DFT results

* L12 ZrAl3 (Pm-3m): r2SCAN (remark: metallic, and in good metals electrons carry most of the heat) bulk over shear modulus 1.52, longitudinal sound speed 7.06 km/s, transverse sound speed 4.18 km/s, mean sound speed 4.63 km/s, Debye temperature 536 K, minimum lattice thermal conductivity 1.3 W/(m K) [experiment: ZrAl3 (I4/mmm): Debye temperature = 577 K (single crystal, 295 K, from elastic constants, ultrasonic velocities)]
* LiIr (P-6m2): r2SCAN states at the Fermi level 0.54 per eV per atom
* YAgTe2 (R-3m, No. 166): r2SCAN r2SCAN gap without the coupling 1.27 eV
* GaTa4Se8 (F-43m, No. 216): r2SCAN wavelength (dip in reflectance) 480 nm, reflectance (dip in reflectance) 29 %
* LaFeCoC2 (I-4m2, No. 119), 57Fe Mössbauer parameters: r2SCAN isomer shift against α-iron (Fe) -0.08 mm/s, quadrupole splitting (Fe) 0.23 mm/s, field gradient Vzz (Fe) 1.36 ×10²¹ V/m², field gradient's asymmetry (Fe) 0.00
* RbNaWSe4 (P21/m, No. 11): r2SCAN+rVV10 quadrupole coupling size (Na) 1.20 MHz, highest NQR line (Na) 0.650 MHz, field gradient Vzz (W) 4.21 ×10²¹ V/m², field gradient's asymmetry (W) 0.62
* FeTaO4 (C2/m): r2SCAN+U shear modulus 65.0 GPa, Young's modulus 175 GPa, Poisson ratio 0.34, density 6.51 g/cm³, hydrostatic bulk modulus 187 GPa, universal anisotropy index 0.68
* BaTbMn2O6 (Cmmm, No. 65): r2SCAN+U volume 12 Å³ per atom